{"compound": "PAsO4", "space_group": "No. 62", "method": "GLLB-SC", "orientationally averaged effective hole mass (harmonic average) [m_0]": 2.322}
{"compound": "ordered Sb2S1.5Se1.5", "space_group": "No. 11", "method": "r2SCAN+D3(BJ)", "a [Å]": 11.36, "b-axis length [Å]": 3.911, "cell length c [Å]": 11.75, "density [g/cm3]": 5.221, "mean nearest-neighbour distance [Å]": 2.564, "cell angle beta (conventional cell) [degrees]": 90.78}
{"compound": "CdSnO2", "space_group": "No. 6", "system": "same cell size and shape as MgSnO2", "method": "PBE+D3(BJ)", "density of states within about 0.4 eV of the Fermi energy [states/eV per atom]": 0.089}
{"compound": "MoSiC2", "space_group": "No. 156", "system": "-0.75% biaxial strain parallel to (0001)", "method": "DFT (r2SCAN)", "a [Å]": 3.094, "cell length c [Å]": 11.04, "density [g/cm3]": 5.374, "mean nearest-neighbour distance [Å]": 1.928, "shortest Mo–neighbor distance in the first coordination shell [Å]": 1.990, "largest Mo–ligand distance in the first coordination shell [Å]": 2.127}
{"compound": "GeHf5N8", "space_group": "No. 82", "method": "DFT (PBE)", "E_form [eV atom⁻¹]": -1.13}
{"compound": "wurtzite aluminum antimonide", "space_group": "No. 186", "system": "+0.5% biaxial strain parallel to (0001)", "method": "DFT (PBE)", "(0001) out-of-plane strain [%]": -0.219}
{"compound": "Ti3Mo3Al2C4", "space_group": "No. 164", "system": "at 4 GPa", "method": "DFT (PBEsol)", "remark": "doubtful: the average over energy may be far from the value at the Fermi level itself, and can even change the other way", "density of states within about 0.4 eV of the Fermi energy [states/eV per atom]": 0.432}
{"compound": "NiAs-type PtSn", "experimental value": "volume = 19.78 Å³/atom (diffraction)", "method": "PW91", "cell volume per atom [Å³/atom]": 21.1}
{"compound": "HfSiO", "space_group": "P4/nmm", "method": "DFT (PBE)", "remark": "doubtful", "density of states within about 0.2 eV of the Fermi energy [states/eV per atom]": 0.145}
{"compound": "Ga2AlPAs2", "space_group": "No. 156", "system": "-0.75% biaxial strain parallel to (11-20)", "method": "DFT-LDA", "calculated VBM–CBM gap [eV]": 1.08}
{"compound": "TiTaSi4", "space_group": "F222", "method": "optB86b-vdW", "density of states within about 0.2 eV of the Fermi energy [states/eV per atom]": 0.261}
{"compound": "Na4RuPtSb4", "space_group": "No. 12", "system": "uniaxial strain ∥ [010]: +2.25%", "method": "DFT (PBE)", "cell volume per atom [Å³/atom]": 26.1}
{"compound": "ordered In0.75Al0.25", "space_group": "No. 139", "method": "revTPSS", "density of states within about 0.2 eV of the Fermi energy [states/eV per atom]": 0.408, "mean Fermi velocity ⟨vF⟩ [10⁵ m/s]": 12.25}
{"compound": "GeSc2Se2Te2", "space_group": "Imm2", "system": "-3% uniaxial strain along [001]", "method": "DFT (PBE)", "largest Te–ligand distance in the first coordination shell [Å]": 2.990, "mean transverse strain ε_trans [%]": 0.375}
{"compound": "GaInPSb", "space_group": "Pmm2", "method": "DFT-LDA", "Debye temperature (elastic) [K]": 274.9}
{"compound": "InAl3AsSb3", "space_group": "R3m", "method": "SevenNet-l3i5 (machine-learned potential)", "E_form [eV atom⁻¹]": -0.19}